First-principles data

According to r2SCAN, Nb2HfSi6 (space group C222) (lattice fixed to that of Nb2VSi6) has a computed band-gap energy of 0.00 eV. At the PBE+SOC level, rocksalt zirconium mononitride shows an average DOS within approximately ±0.2 eV of the Fermi level of 0.334 states/eV per atom, an average vF of 10.20 10⁵ m/s, a polycrystalline shear modulus in the Voigt-Reuss-Hill approximation of 145.9 GPa, a Hill-averaged Young's modulus of 364.0 GPa, an elastic stiffness c11 of 511.5 GPa and an elastic stiffness c12 of 104.8 GPa. In experiments on it, the shear modulus is 153 GPa (rock salt, average shear modulus), the Young's modulus is 510 GPa (fcc), the C11 is 471 GPa (rock salt) and the C12 is 88 GPa (295 K, neutron scattering). According to PBE, Bi3Sb3Te4Se2 (space group P3m1) (remark: doubtful: it includes the strain energy of another functional's geometry) has an E_form of -0.14 eV atom⁻¹. At the B3LYP level, anatase-type ZrO2 (space group I41/amd) (+2% biaxial strain in the (001) plane) shows a computed band-gap energy of 5.62 eV. Experiment gives unstrained ZrO2 (phase not stated) a band gap of 5.6 eV (nominal reported gap). At the PBE+D3(BJ) level, Sn4S7Se (space group Cm) ((100) biaxial strain, ε∥ = +3%, ε⊥ = 0) shows an avg. NN distance rNN of 2.622 Å, a min. Se–1NN distance of 2.726 Å and a largest Se–ligand distance in the first coordination shell of 2.736 Å. According to mBJ, SrAl2ZrO6 (space group I-42m) (at 10 GPa) has a hole effective mass (harmonic mean over directions) of 1.123 m_e. At the PBEsol level, Nb4AsP3 (space group Cm) shows an E_form of -1.01 eV atom⁻¹. At the LDA level, a sheet of PbTaVS6 shows an electron affinity (EA) of 5.79 eV. At the PBEsol level, DyFeCo4 (space group P-6m2) ((0001) biaxial strain, ε = +1%) shows a perpendicular strain ε⊥ along the (0001) normal of -0.835 %. At the PBEsol level, RuNiCu4Al6 (space group P2/m) shows a V/N of 13.5 Å³ per atom. According to r2SCAN, rhombohedral lanthanum orthoferrite (remark: doubtful) has an electron spin polarization in an energy window around EF of -9.50 %. At the PET-OMat-S+D3(BJ) (machine-learned potential) level, In3Sb3SeTe8 (space group Cm) (+1.6% biaxial strain in the (001) plane) shows an E_strained − E_unstrained of 2.529 meV atom⁻¹ and a ⟨σ∥⟩ (tension positive) of 0.812 GPa. At the PBE level, CuInO2 (space group P3m1) (-0.75% biaxial strain in the (0001) plane) shows an a of 3.450 Å, a unit cell dimension c of 5.544 Å, a mass density of 6.111 g/cm3, an avg. NN distance rNN of 2.079 Å, a min. Cu–1NN distance of 2.022 Å and a largest Cu–ligand distance in the first coordination shell of 2.279 Å. At the vdW-DF-cx level, Pb3ZrSn2O9 (space group Pmm2) shows an E_form of -1.97 eV atom⁻¹. According to PBEsol, Nb5CN4 (space group P-6m2) (external pressure of 12 GPa) has a V/N of 10.4 Å³ per atom. According to PBE, Fe3GaC (space group Pm-3m) (spins ferromagnetic) (remark: doubtful) has an E_form of -0.05 eV atom⁻¹.